Calculated properties

We ran PBE+D3(BJ) on ordered TaS0.5Se1.5 (Cm, no. 8) and found that its average volume per atom is 20.7 Å^3/atom. When SnHf2SiO8 (Pmmn) is calculated with SevenNet-l3i5 (machine-learned potential), the compression modulus is 211 GPa. We ran DFT (PBEsol) on diaspore (HAlO2) and found that its electron effective mass m* is 0.39 mₑ. When PtNi3Ga4 (R3, no. 146) is calculated with LDA (VWN), the mean density of states in a window of roughly ±0.2 eV centred on EF is 0.327 states/eV per atom. We ran revTPSS on bcc Fe (Im-3m) (+1% biaxial strain in the (001) plane) and found that its average volume per atom is 11.0 Å^3/atom. Measurements on unstrained Fe (Im-3m) find a volume of 11.84 Å³/atom (diffraction). When ordered Mg0.2Zn0.8O (C2/m, no. 12) (-1.5% biaxial strain in the (001) plane, other dimensions held) is calculated with r2SCAN meta-GGA, the theoretical minimum direct energy gap is 2.541 eV. In the lab, Mg0.2Zn0.8O (alloy, Fm-3m) shows a smallest direct gap of 4.73 eV (film, abstract says band gap). When Os (P63/mmc, no. 194) is calculated with DFT (PBE), the softest optical mode frequency at q = 0 (negative if unstable) is 163.0 cm-1. We ran DFT (PBEsol) on Sc3TiN4 (Pm-3m) (+1% uniaxial strain along [111]) and found that its a-axis lattice constant is 4.401 Å, its calculated density is 4.652 g cm⁻³, its mean nearest-neighbour distance is 2.200 Å, its minimum first-shell distance around Sc is 2.200 Å, its longest Sc bond length in the first coordination shell is 2.200 Å and its mean strain normal to the load axis is -0.188 %. We ran optB88-vdW on Ge2BiSb3Te8 (R3m, no. 160) (-0.75% biaxial strain in the (0001) plane) and found that its E_strain is 0.779 meV atom⁻¹ and its average of the two in-plane principal stresses (tension taken as positive) is -0.497 GPa. We ran HSE06@PBE on Cd2ZnSTe2 (Imm2, no. 44) and found that its theoretical band gap Eg is 1.51 eV. When HfSn3S8 (R-3m, no. 166) is calculated with DFT (PBE), the a-axis lattice constant is 7.465 Å, the unit cell dimension c is 18.11 Å, the calculated density is 4.510 g cm⁻³, the mean nearest-neighbour distance is 2.585 Å, the minimum first-shell distance around Hf is 2.577 Å and the longest Hf bond length in the first coordination shell is 2.577 Å. We ran rev-vdW-DF2 on MoReS3Se (Pmm2, no. 25) (+0.8% uniaxial strain along [010]) and found that its a-axis lattice constant is 3.157 Å, its b lattice parameter is 12.60 Å, its unit cell dimension c is 5.528 Å, its calculated density is 6.907 g cm⁻³, its mean nearest-neighbour distance is 2.423 Å and its minimum first-shell distance around Mo is 2.397 Å.